Calculated properties

Crystal, Space group, lab value, Method, Result
pyrochlore Nd2O7Zr2, -, a = 10.661 Å (pyrochlore), revPBE+D3, lattice constant a 10.707 Å
BaO5Y2Zn, Pnma, volume = 13.81 Å³/atom (diffraction), revPBE+D3, volume 13.8 Å³/atom